Simulation summary

Ti8AgPdZn2 (space group I4/mmm) by PBEsol -> atomic volume 15.9 Å3/atom
Zr8MnNi (space group C2/m), +1.5% uniaxial deformation along [010] by r2SCAN -> atomic volume 20.5 Å3/atom
Mn2Ge (space group P6_3/mmc), (0001) biaxial strain, ε = +1.5% by PBEsol -> atomic volume 12.5 Å3/atom
MnAu5 (space group Pmmn), non-spin-polarized by r2SCAN -> atomic volume 16.6 Å3/atom
ScSb3Se4Te2 (space group Cm), -1% uniaxial deformation along [010] by PET-OMat-S+D3(BJ) (machine-learned potential) -> atomic volume 27.6 Å3/atom
Be3ZnTe3S (space group Imm2), Cm site ordering, fraction of unlike pairs = 42% by PET-OMAD-S+D3(BJ) (machine-learned potential) -> atomic volume 20.6 Å3/atom
A15 Cr3Rh by SevenNet-l3i5 (machine-learned potential) -> atomic volume 12.5 Å3/atom
C48H20I4 (space group P-1) by r2SCAN+D3(BJ) -> atomic volume 11.3 Å3/atom
Mg2HgZn2Te5 (space group I-4m2) by r2SCAN -> atomic volume 31.9 Å3/atom
LuSeO3F (space group P-1), (001) biaxial strain, ε = -1.5% by HSE06 -> atomic volume 15.7 Å3/atom
SnPt3S3Se5 (space group Pm) by rev-vdW-DF2 -> atomic volume 21.2 Å3/atom
ordered Hf0.2Ti0.8S2 (space group P-3m1) by rev-vdW-DF2 -> atomic volume 19.5 Å3/atom
Ta7Ni (space group I4/mmm), at p = 1.5 GPa by r2SCAN -> atomic volume 17.0 Å3/atom
MoFe4Au (space group F-43m), (001) biaxial strain, ε = +2% by MACE-MPA-0 (machine-learned potential) -> atomic volume 13.1 Å3/atom
HfSeTe (space group I212121) by PBEsol -> atomic volume 34.2 Å3/atom
C4H4N8O2 (space group P2_1/c), at p = 4.5 GPa by rVV10 -> atomic volume 8.6 Å3/atom; vs measured: C4H4N8O2 (P21/c) at ambient pressure: volume = 10.03 Å³/atom (153 K, diffraction)
orthorhombic lanthanum orthotantalate by SevenNet-0+D3(BJ) (machine-learned potential) -> atomic volume 13.7 Å3/atom; vs measured: volume = 13.72 Å³/atom (diffraction)
W2VSnS8 (space group P3m1) by r2SCAN+rVV10 -> atomic volume 19.3 Å3/atom
Ba3GeAlSn2 (space group Imm2), -3% uniaxial deformation along [100] by HSE06 -> atomic volume 34.4 Å3/atom
Hf4AuZnC2 (space group P-6m2) by MACE-MPA-0 (machine-learned potential) -> atomic volume 16.4 Å3/atom
TiW2AlC2 (space group P63/mmc) by SevenNet-l3i5 (machine-learned potential) -> atomic volume 12.5 Å3/atom
Hg5ZnS2Te4 (space group P3m1) by PBEsol (remark: doubtful) -> atomic volume 30.3 Å3/atom
MgAu5Ag2 (space group I4/mmm), (100) biaxial strain, ε = +1.5% by EAM (force field) -> atomic volume 17.3 Å3/atom
ZnO (zinc(II) oxide) by SCAN+rVV10 -> atomic volume 11.7 Å3/atom; vs measured: volume = 11.90 Å³/atom (293 K, diffraction)
Sn2PtS3Se3 (space group P3m1), at p = 4.5 GPa by HSE06+D3 -> atomic volume 20.6 Å3/atom
TiGa7 (space group Fm-3m), (001) biaxial strain, ε = -0.5% by PBEsol+SOC -> atomic volume 16.3 Å3/atom
CdTiO3 (space group Pnma) by PBEsol -> atomic volume 10.9 Å3/atom; vs measured: CdTiO3 (Pna21): volume = 11.03 Å³/atom (diffraction)
Y3La3Ta2O14 (space group C2) by PBEsol -> atomic volume 14.0 Å3/atom
AlAsSiS (space group P3m1), +0.5% biaxial strain in the (0001) plane by HSE06+D3 -> atomic volume 23.0 Å3/atom
HfTa2NiSi4 (space group Pmm2), at p = 3 GPa by HSE12s -> atomic volume 14.8 Å3/atom
Cd2Hg2STe3 (space group P3m1) by r2SCAN -> atomic volume 32.9 Å3/atom
BiSbSeTe2 (space group C2), at 2 GPa by r2SCAN+D3(BJ) -> atomic volume 30.1 Å3/atom